Simulation summary

* Pr2CuS4 (I4/mmm): DFT-PBEsol crystal density 5.579 g cm⁻³, average nearest-neighbour interatomic distance 2.489 Å, lattice constant a 4.347 Å, c-axis lattice parameter 14.92 Å, mean distance between the praseodymium site and the 9 closest atoms 3.021 Å
* monoclinic InGa3Al2N6 (Cm), +1% isotropic strain within the (001) plane: PET-OMAD-S (machine-learned potential) energy relative to the unstrained structure 2.689 meV atom⁻¹, mean in-plane normal stress in the tension-positive convention 3.655 GPa
* orthorhombic GeSi2O6 (C222), -0.5% strain applied along the [100] axis: DFT-r2SCAN energy relative to the unstrained structure 0.143 meV atom⁻¹, longitudinal stress in uniaxial tension (+) or compression (−) -0.635 GPa
* orthorhombic Ag2PdO2 (Immm), under 4 GPa: WC cell volume per atom 12.9 Å³ per atom [measured: Ag2PdO2 (Immm) at ambient pressure: volume = 13.56 Å³/atom (diffraction)]
* Ca2ZnF6 (Immm): DFT-PBEsol ΔEf -3.32 eV atom⁻¹
* L10 NiFe (P4/mmm), uniaxial strain ∥ [001]: +1.5%, transverse dimensions constant: CHGNet 0.3.0 (machine-learned potential) energy relative to the unstrained structure 1.050 meV atom⁻¹, longitudinal stress in uniaxial tension (+) or compression (−) 1.856 GPa
* orthorhombic V2NbMoO8 (Cmmm): DFT-PBE net spin moment 0.33 μB/atom
* trigonal AlVC2 (P3m1), -1% isotropic strain within the (0001) plane: DFT-PBEsol strain perpendicular to the (0001) plane 0.591 %
* monoclinic LiNbO3 (P21/c), -1.5% strain applied along the [010] axis: PET-MAD-S 1.6 (machine-learned potential) cell volume per atom 11.9 Å³ per atom [measured: unstrained LiNbO3 (R3c): volume = 10.62 Å³/atom (293 K, diffraction)]
* triclinic Ti2SiGeN4O2 (P1), biaxially strained by +1% in the (001) plane, cell otherwise fixed: r²SCAN+rVV10 (remark: doubtful) electron effective mass m* 2.84 m_e
* hexagonal Y5AlN6 (P-6m2): DFT-PBEsol ΔEf -1.57 eV atom⁻¹
* HT-LiCoO2: DFT-r2SCAN elastic stiffness constant C33 242.2 GPa, elastic stiffness constant C44 67.42 GPa, Poisson's ratio (Voigt–Reuss–Hill average) 0.242, polycrystalline longitudinal sound velocity 7.667 km s⁻¹, transverse wave speed cT in a polycrystalline solid 4.472 km s⁻¹, Debye temperature ΘD from the average sound velocity 740.2 K [measured: Poisson's ratio = 0.24 (pulse-echo ultrasound), longitudinal speed of sound = 6.961 km/s (polycrystal, 95% dense, ultrasonic pulse-echo), transverse speed of sound = 4.09 km/s (roughly, at 95% of full density, by pulse-echo ultrasound, on a textured polycrystal)]
* CoAl3 (R-3m): DFT-PBE (remark: without LO-TO splitting) highest phonon wavenumber at q = 0 (without LO–TO splitting) 366 cm-1
* VSnS4 (C2/m), +1.6% uniaxial strain along [001]: PBE+D3(BJ) cell volume per atom 19.6 Å³ per atom
* rhombohedral LiCuIBr (R3m): DFT-PBE elastic stiffness constant C33 44.47 GPa, elastic stiffness constant C44 6.07 GPa
* epsilon-Cu3Sb (Pmmn): MACE-MPA-0 (machine-learned potential) ΔEf 0.07 eV atom⁻¹ [measured: Cu3Sb (phase not stated): formation enthalpy = -2.5 kcal/mol (298 K)]
* tetragonal MnPtAgPb (P4/nmm): DFT-PBEsol density of states within about 0.4 eV of the Fermi energy 0.430 states/eV per atom, spin polarisation in the vicinity of the Fermi level -11.74 %, largest local magnetic moment (spin contribution) 3.878 μ_B, energy relative to the F-43m ordering 13.51 meV atom⁻¹
* wurtzite GaN, -1.5% isotropic strain within the (11-20) plane: SCAN cell volume per atom 11.2 Å³ per atom [measured: unstrained GaN (P63mc): volume = 11.52 Å³/atom (diffraction)]
* monoclinic As2Se3 (C2/m), biaxially strained by +2% in the (100) plane, cell otherwise fixed: HSE06@PBE calculated Eg 0.93 eV [measured: unstrained As2Se3 (amorphous): optical gap = 1.7 eV (optical absorption edge)]
* tetragonal SrRuO3 (I4/mcm): LDA (VWN) net spin moment 0.24 μB/atom [measured: SrRuO3 (Pnma): saturation moment per atom = 0.32 μB]
* TiReS4, sheet, +1.5% biaxial strain in its plane: DFT-PBEsol average nearest-neighbour interatomic distance 2.381 Å, vertical distance between the top and bottom atoms 3.046 Å, d_min(Ti–first shell) 2.392 Å, maximum first-shell bond length around titanium 2.467 Å
* hexagonal MoP (P-6m2): PW91 density of states within about 0.2 eV of the Fermi energy 0.384 states/eV per atom, mean Fermi velocity ⟨vF⟩ 6.275 10⁵ m/s
* edgarbaileyite (Hg6Si2O7), +2% isotropic strain within the (010) plane: DFT-PBEsol (remark: doubtful) energy relative to the unstrained structure 6.777 meV atom⁻¹
* rhombohedral InAlO3 (R3c): DFT-r2SCAN softest optical mode frequency at q = 0 (negative if unstable) 150.9 cm-1
* tetragonal Cs2SnICl5 (I4mm), -1.5% isotropic strain within the (100) plane: DFT-PBE cell volume per atom 36.5 Å³ per atom
* Nb3MoRu5Co3 (Pmm2): WC (remark: doubtful: it includes the strain energy of another functional's geometry) ΔEf -0.09 eV atom⁻¹
* rhombohedral BaSrHf2O6 (R3m): GW (G₀W₀@PBEsol) calculated Eg 5.31 eV
* rhombohedral SrCo2Re2O7 (R32): PBE+U lattice constant a 5.539 Å, c-axis lattice parameter 26.76 Å
* cubic Pt2BeGa (Fm-3m): SevenNet-0 (machine-learned potential) (remark: doubtful: the cell is unstable against strain in DFT) elastic stiffness constant C11 103.7 GPa, elastic stiffness constant C12 168.4 GPa, elastic stiffness constant C44 -328.6 GPa
* tetragonal Ba2MnHgS4 (P4/mmm): DFT-PBE calculated Eg 0.00 eV
* tetragonal Hg5S2Se2Te (I-4m2), Imm2-ordered, unlike-pair fraction 57%: DFT-PBEsol crystal density 7.854 g cm⁻³, average nearest-neighbour interatomic distance 2.629 Å
* monoclinic AuGaTe2 (C2/m): vdW-DF-cx (remark: doubtful: it includes the strain energy of another functional's geometry) ΔEf -0.12 eV atom⁻¹